DFT results

DFT-PBEsol predicts that a CoMo(10-1) slab [P21/m, No. 11] has an E_vac − E_F of 4.2 eV.

r²SCAN+rVV10 gives LaSc2NbS6 [Cmcm] a ΔH_f of -2.0 eV per atom.

DFT-r2SCAN predicts that holmium orthovanadate (HoVO4) [P21/c, No. 14] has a volume of 12 Å³ per atom. In the lab, HoVO4 (I41/amd) shows a volume of 12.98 Å³/atom (diffraction).

r²SCAN+rVV10 predicts that CoNiTe3 [R-3m, No. 166] has a ΔH_f of -0.2 eV per atom.

r²SCAN+rVV10 gives niobium triselenide (NbSe3) [P21/m, No. 11] an elastic shear modulus of 27 GPa and a Young's modulus of 68 GPa. In the lab, it shows a Young's modulus of 250 GPa (298 K, along chain axis, vibrating reed).

DFT-r2SCAN gives CuNiZr [Cmcm, No. 63] (no spin) a ΔH_f of -0.3 eV per atom.

r²SCAN+U gives nickel metaphosphate (NiP2O6) [C2/c, No. 15] a ΔH_f of -2.2 eV per atom.

DFT-r2SCAN gives VCuRb2O4 [Pnma, No. 62] a volume of 18 Å³ per atom.

r²SCAN+rVV10 predicts that LaAl3Te6 [P21/c] has a net magnetization of 0.0 μB/atom.

PBEsol+DMFT at 600 K predicts that trirutile WV2O6 (double counting: following, bands: pbesol, kelvin: 600) has a DMFT magnetic-ion character of the band-edge states (lesser of the two edge values, 0 if there is no gap or a broad band defines it) of 65 %.

DFT-r2SCAN predicts that chalcopyrite copper aluminum disulfide [I-42d, No. 122] has a mean linear thermal expansion coefficient at 300 K within the full quasi-harmonic approximation (r2SCAN) of 8.6 ppm/°C, a proportion of the positive part of the thermal expansion coefficient α at 300 K cancelled by phonons with Grüneisen parameter γ < 0, from the r2SCAN functional of 1 %, a lowest linear thermal expansion coefficient in any direction at 300 K (r2SCAN) of 4.6 ppm/°C and a largest principal value of the r²SCAN thermal expansion tensor at 300 K of 10.1 ppm/°C.

DFT-r2SCAN gives GaB [Im-3, No. 204] a density of 4.70 g/cm³, a decomposition energy (negative if stable) of 153 meV atom⁻¹, a cohesive energy of 4.36 eV per atom and a N(E_F) of 0.60 per eV per atom.

DFT-r2SCAN predicts that Ni3Sr9O14 [Pmmm, No. 47] has a density of 5.34 g/cm³, a decomposition energy (negative if stable) of 15 meV atom⁻¹, a cohesive energy of 5.13 eV per atom and a N(E_F) of 0.10 per eV per atom.

DFT-HSE06 predicts that IrGa2O6 [C2, No. 5] has a maximum local magnetic moment of 1.12 Bohr magnetons, a net magnetization of 0.00 T and a FM stabilisation energy against the most favourable competing order of -41 meV per magnetic atom.

DFT-r2SCAN predicts that a Ni4Li5N4(21-30) slab [P-6m2, No. 187] (no spin) has a surface energy of 0.3 J/m2.

DFT-r2SCAN predicts that RaTl2GeTe4 [P-421c, No. 114] has a volume of 37 Å³ per atom.

DFT-r2SCAN gives In5ScO4 [P-3m1, No. 164] a density of 6.37 g/cm³, a decomposition energy (negative if stable) of 58 meV atom⁻¹, a cohesive energy of 4.42 eV per atom and a N(E_F) of 0.15 per eV per atom.

DFT-r2SCAN gives HfSi6 [Cmcm] a volume of 19 Å³ per atom.

r²SCAN+rVV10 predicts that TiCo3S5 [C2/m, No. 12] has a net magnetization of 0.1 μB/atom.

DFT-r2SCAN predicts that Al2Cu2O5 [C2/c, No. 15] has a theoretical smallest direct gap of 1.22 eV.

r²SCAN+rVV10 predicts that Nb4P3N [R3m, No. 160] has a density of 6.83 g/cm³, a decomposition energy (negative if stable) of 136 meV atom⁻¹, a cohesive energy of 6.38 eV per atom and a N(E_F) of 0.50 per eV per atom.

r²SCAN+rVV10 predicts that MoSnAu2S6 [P-1, No. 2] has a ΔH_f of -0.4 eV per atom.

DD-RSH-CAM with spin-orbit coupling gives strontium carbonate (SrCO3) [P63/m, No. 176] a theoretical energy band gap of 8.8 eV.

DFT-r2SCAN gives Zr2HfC [R3m, No. 160] a density of 8.34 g/cm³, a decomposition energy (negative if stable) of 39 meV atom⁻¹, a cohesive energy of 6.87 eV per atom and a N(E_F) of 0.53 per eV per atom.

r²SCAN+rVV10 gives Ge2S3F2 [P-3c1, No. 165] a net magnetization of 0.0 μB/atom.

r²SCAN+rVV10 predicts that Na2CdGeS4 [Pc] has a net magnetization of 0.0 μB/atom.

DFT-r2SCAN predicts that Ni3TlBiS2 [R-3m] has a volume of 18 Å³ per atom.

r²SCAN+U predicts that HfTi3O5 [Cm] has a net magnetization of 0.1 μB/atom.

DFT-r2SCAN gives the (12-1) surface of Ti5Cr2C7 [P-1] an E_vac − E_F of 4.3 eV.

r²SCAN+U+rVV10 predicts that Mg3Co9Si16O39CNF9 [P1, No. 1] has a ΔH_f of -2.7 eV per atom.

r²SCAN+rVV10 predicts that CuY3As2O2 [P-6m2, No. 187] has a net magnetization of 0.0 μB/atom.

DFT-r2SCAN predicts that Li3Fe2IrAs3 [Pmmn] has a density of 6.48 g/cm³, a decomposition energy (negative if stable) of 62 meV atom⁻¹, a cohesive energy of 3.80 eV per atom and a N(E_F) of 0.19 per eV per atom.